Computed values

Q: What does r²SCAN+D3(BJ) give for orthorhombic I?
A: The volume is 41.6 Å³ per atom.
In experiments on it, the volume is 41.15 Å³/atom (100 K, diffraction).

Q: What does revTPSS give for Au3BiO6 (space group Cmmm) (on the lattice of Cu3BiO6)?
A: The density of states within about 0.2 eV of the Fermi level is 0.402 states/eV per atom.

Q: What does PBEsol give for Fe₇Ge (space group Fm-3m)?
A: The formation energy is 0.02 eV per atom.

Q: What does HSE06 give for Tl4MnSnF12 (space group R-3m)?
A: The calculated band gap is 3.47 eV.

Task: estimate the PET-MAD-S 1.6 (machine-learned potential) result for AuMg5Ga4 (space group R-3m).
Answer: volume 19.0 Å³ per atom

Q: What does HSE06 give for MgZrN₂ (space group I4₁/amd)?
A: The calculated smallest direct gap is 1.590 eV and the hole mass (harmonic mean over directions) is 0.419 m_e.

Task: estimate the r²SCAN+rVV10 result for CaRhIn (space group Pnma).
Answer: formation energy -0.60 eV per atom

Q: What does SG4 give for LaGa₂ (space group P6/mmm)?
A: The density of states within about 0.2 eV of the Fermi level is 0.552 states/eV per atom and the mean Fermi velocity is 4.595 10⁵ m/s.

Q: What does N12 give for Ag₂CuInS₄ (space group Ama2) (remark: doubtful: it includes the strain energy of another functional's geometry)?
A: The energy relative to the I-4 order is 13.02 meV/atom.

Q: What does SCAN give for Ga₂Si₄O₁₁ (space group P-1)?
A: The calculated band gap is 4.30 eV.

Q: What does optPBE-vdW give for Cr3Mo3Si2 (space group R-3) (+2% uniaxial strain along [1-100])?
A: The density of states within about 0.4 eV of the Fermi level is 0.645 states/eV per atom.

Q: What does PBEsol give for Fe₂Co₃Pt (space group P-3m1) (ε = +2.4% along [0001], all other strain components zero)?
A: The mean distance to the nearest neighbour is 2.420 Å, the shortest distance from Co to its first shell of neighbours is 2.362 Å and the longest distance from Co to its first shell of neighbours is 2.728 Å.

Q: What does PBEsol give for InGaS₃ (space group P6₁)?
A: The electron effective mass is 0.21 electron masses.

Task: estimate the PBEsol result for BaIrPb (space group P4/nmm).
Answer: density of states within about 0.2 eV of the Fermi level 0.714 states/eV per atom

Q: What does HSE06 give for Fr₂Ni₂Br₃Cl₃ (space group R-3m)?
A: The calculated band gap is 2.02 eV.

Q: What does HSE06+D3 give for SiH₃F (space group P2₁/c) (+0.75% shear deformation between [001] and [010])?
A: The calculated smallest direct gap is 7.633 eV, the energy relative to the unstrained cell is -0.154 meV/atom and the shear stress is 0.015 GPa.